Simulation summary

compound; space group; case; functional; remark; result; measured
Cs2CaSiO4; I-4; (101) surface; r2SCAN; perhaps lowered by a distortion; E_surf 0.59 J/m2; -
K1 S1 Se3 Zr2; Cmcm, #63; -; r2SCAN+rVV10; -; "maximum local moment m_max 0.12 μ_B; magnetic polarization J 0.03 T; spin polarization ratio at the Fermi energy (absolute value) 57 %"; -
AgF3; P21/c; -; r2SCAN; -; "rigidity modulus 11 GPa; E 29 GPa"; -
Cs2Ni9In7Sb4; R-3m; -; r2SCAN+rVV10; -; net magnetic moment μ 0.00 μB/atom; -
Hf3 N1; P6322, #182; -; r2SCAN; -; bulk modulus 163 GPa; -
Ba3 O9 Pt2 Ti1; P63/mmc, #194; -; r2SCAN; -; "rigidity modulus 57 GPa; E 151 GPa"; -
Cs2 F3 O3 Tc1; P3m1, #156; -; derived from HSE06, and from the study of self-trapping (r2SCAN+rVV10, with the carrier's self-interaction removed); -; computed band gap minus the self-trapped hole level depth 1.97 eV; -
B2 C6 Ta7; P63/mmc, #194; -; r2SCAN; -; bulk modulus 335 GPa; -
calcite-type InBO3; -; -; r2SCAN; -; "density 5.50 g/cm³; energy above the convex hull of competing phases -90 meV per atom; crystal binding energy relative to isolated atoms 5.71 eV atom⁻¹"; -
Cd4ZnTe5; R3m; (11-20) surface; HSE06, as a correction to r2SCAN+rVV10; -; "HSE06 ionization potential 5.61 eV; EA (HSE06, most stable surface) 3.93 eV"; -
C4 Hf3 W1; R-3m, #166; -; r2SCAN; -; bulk modulus 279 GPa; -
CoCrO4; R-3; -; r2SCAN+U+rVV10; -; average volume per atom 16.3 Å^3/atom; CoCrO4 (Cmcm): volume 11.92 Å³/atom (diffraction)